Hg(AsF6)F (P21/c): theory against experiment

Volume. Calculations give 13.97 Å³/atom with r2SCAN+rVV10. Experiment gives 14.90 Å³/atom (150 K, diffraction).